Simulation summary

- Mn2Pd4InSb (R-3m): DFT (r2SCAN) density 9.78 g/cm3, energy relative to the most stable decomposition products 22 meV per atom, cohesive energy per atom 3.99 eV per atom, total DOS at the Fermi energy 0.37 per eV per atom
- HfAu2 (Immm): DFT (r2SCAN) density 17.27 g/cm3, energy relative to the most stable decomposition products -40 meV per atom, cohesive energy per atom 5.00 eV per atom, total DOS at the Fermi energy 0.34 per eV per atom
- SbSiTe3 (R-3): hybrid DFT (HSE06) theoretical smallest valence-to-conduction band separation at the same k-point 0.76 eV, theoretical band gap with SOC 0.49 eV [lab value: band gap = 0.6 eV (powder, optical absorption edge)]
- YSc5N6 (C2/m), Ti_Sc: a hydrogen-like model (on r2SCAN's band mass) (remark: a hydrogen-like estimate) donor ionisation energy EC − ED calculated with HSE06 0.00 eV, deepest defect transition level measured from the nearer of the VBM and CBM (HSE06) 0.00 eV
- Ba2V5O9 (P4/mmm), no spin: DFT (r2SCAN) average volume per atom 11 Å³ per atom
- TmCuS2 (Pnma): DFT (r2SCAN) heat of formation -1.6 eV per atom
- CoScTe (F-43m): r2SCAN+rVV10 heat of formation -0.8 eV per atom
- BiScO4 (I41md): DFT (r2SCAN) theoretical energy gap 0.4 eV
- MgHg2S3 (Imm2), P_S: r2SCAN+rVV10, against HSE06's band edges EC − ED 0.90 eV, EA − EV 0.64 eV, deepest defect level measured from the nearest band edge 0.64 eV
- Zn2SnGeAs4 (I-4): hybrid DFT (HSE06) HSE06 hole complexity factor 1.6, smallest principal hole effective mass (HSE06) 0.38 m_e, maximum effective mass of holes over all directions with the HSE06 hybrid functional 0.39 m_e, minimum vertical separation between the two highest valence bands near the VBM (HSE06) 0.01 eV, assured valence-band Fermi surface complexity factor Nv*K* from HSE06 1.6, assured hole density-of-states effective mass (HSE06) 0.53 m_e
- double hexagonal close-packed La, spin polarisation off: DFT (r2SCAN) heat of formation 0.0 eV per atom
- Y4Ag3Ga (R-3m): DFT (r2SCAN) average volume per atom 24 Å³ per atom
- AgP15 (P-1), Mo_P: the study of a defect (r2SCAN+rVV10, against HSE06's band edges) ΔEf of the defect at midgap under optimal growth conditions for its formation 4.15 eV
- Nb3Mo (P4/mmm), (103) surface: DFT (r2SCAN) surface energy per unit area 2.6 J/m^2
- LaGaSe2 (Pm): the RPA on the bulk modulus (on r2SCAN's orbitals) bulk modulus in the random-phase approximation 69 GPa
- (001) Ta5Se2 surface (I4/mmm): rev-vdW-DF2 work function Φ 4.1 eV
- Bi8Rh8O27 (P-4m2), Va_O⁰: DFT (r2SCAN) total magnetic moment difference (cell with one vacancy minus perfect cell) 0.00 Bohr magnetons
- (02-1) CoNi7Si8 surface (P-1), spin polarisation off: DFT (r2SCAN) work function Φ 5.0 eV
- BaCu8P4 (I4/m), C_i: DFT (r2SCAN) Eb of one added C atom -3.14 eV, volume occupied by a single inserted C atom 5.0 Å³, net spin moment change of the simulation cell after inserting one carbon atom 0.00 Bohr magnetons
- ordered In0.5Al0.5N (Pmc21): evGW0 theoretical energy gap 2.9 eV [lab value: In0.5Al0.5N (alloy, wurtzite, P63mc): optical gap = 2.56 eV (film, sputtered on sapphire, degenerate n-type 10^20-10^21 cm-3, Burstein-Moss shifted)]
- BiIn2Te3 (Immm), Cl_i: DFT (r2SCAN) Eb of one added Cl atom 0.03 eV, volume occupied by a single inserted Cl atom 49.9 Å³, net spin moment change of the simulation cell after inserting one chlorine atom 0.00 Bohr magnetons
- Ti3NbAs2 (I4mm): DFT (r2SCAN) average volume per atom 16 Å³ per atom
- DyAlO3 (Pnma): DFT (r2SCAN) heat of formation -3.7 eV per atom [lab value: formation enthalpy = -1794.6 kJ/mol (perovskite, 298 K)]
- ordered Hg0.75Zn0.25S (P-43m): DD-r2SCANH with spin-orbit coupling theoretical energy gap 1.0 eV
- Cs2HfF6 (P-3m1): hybrid DFT (HSE06) average volume per atom 20 Å³ per atom [lab value: volume = 19.65 Å³/atom (diffraction)]
- Sc6O5 (C2/m): DFT (r2SCAN) elongation of the Wulff shape 1.02, flatness of the equilibrium crystal shape 1, fraction of the Wulff shape covered by the predominant {hkl} family 47 %, average surface energy γ_avg of the Wulff particle 1.137 J/m^2, ΔEf (5 nm particle) -2.733 eV per atom, sphericity of the Wulff shape 0.88
- CdBeTe2 (I-42d): DD-RSH-CAM with spin-orbit coupling theoretical energy gap 2.7 eV
- Ti2WO6 (P-31m): r2SCAN+U+rVV10 heat of formation -2.8 eV per atom
- LuInO3 (P63cm): r2SCANh theoretical smallest valence-to-conduction band separation at the same k-point 3.31 eV, theoretical band gap with SOC 3.13 eV, density 8.34 g/cm3, energy relative to the most stable decomposition products 30 meV per atom [lab value: density = 8.3 g/cm³]
- La3Ru (Pnma): DFT (r2SCAN) heat of formation -0.2 eV per atom
- (01-12) La2Rh2Zn15 surface (R-3m): DFT (r2SCAN) surface energy per unit area 1.2 J/m^2
- La11ScGa20O48 (F222): hybrid DFT (HSE06) average volume per atom 12 Å³ per atom